Simulation summary

r²SCAN gives orthorhombic CuHg2AlSe2S2 in Fmm2 a mean nearest-neighbour (NN) distance of selenium for a coordination number of 4 of 2.540 Å.
HISS predicts that monoclinic Cs2Cd2SnTe4 in C2/m (under uniaxial strain of -3% in the [100] direction) has a calculated lowest direct band-gap energy E_dir of 2.312 eV.
SevenNet-l3i5+D3(BJ) (machine-learned potential) gives rhombohedral MgYInSiO6 in R3 a bulk modulus of 146 GPa.
r²SCAN gives orthorhombic Sc4Zn3AgSn4 in Imm2 a DOS near E_F (about ±0.4 eV) of 0.402 states/eV per atom.
r²SCAN gives tetragonal GaAl2P2Sb in I-4m2 (under uniaxial strain of -2.4% in the [001] direction) an average volume per atom of 23 Å³/atom.
rVV10 predicts that trigonal W4Se5Te3 in P3m1 (under uniaxial strain of +2% in the [1-100] direction) (remark: without LO-TO splitting) has a highest Γ-point phonon frequency of 277 cm⁻¹.
r²SCAN predicts that 2-manganese tetraphosphide in P-1 (biaxially strained by -2% in the (010) plane) has an average volume per atom of 14 Å³/atom. In experiments on unstrained MnP4 (P-1), the volume is 14.61 Å³/atom (diffraction).
vdW-DF-cx predicts that trigonal Co2SnGe2 in P-3m1 (in the Co2GaGe2 lattice) has a calculated bandgap energy of 0.0 eV.
MACE-MPA-0 (machine-learned potential) predicts that CrMn2Ru in Fm-3m has a longitudinal sound velocity v_l (polycrystalline) of 5.396 km s⁻¹, a transverse acoustic velocity v_T in polycrystalline form of 2.790 km s⁻¹ and a Debye temperature (elastic) of 393.9 K.
GGA-PBEsol gives VPt2Al in Fm-3m (remark: doubtful: the cell is unstable against strain in DFT) an elastic constant C11 of 154.3 GPa, an elastic constant C12 of 239.7 GPa and an elastic constant C44 of 64.44 GPa.
WC gives orthorhombic KRb3Cl4F4 in Amm2 (remark: doubtful: it includes the strain energy of another functional's geometry) a formation energy of -2.0 eV per atom.
HSE gives tetragonal Ag2WTe4 in I-42m a calculated bandgap energy of 1.0 eV.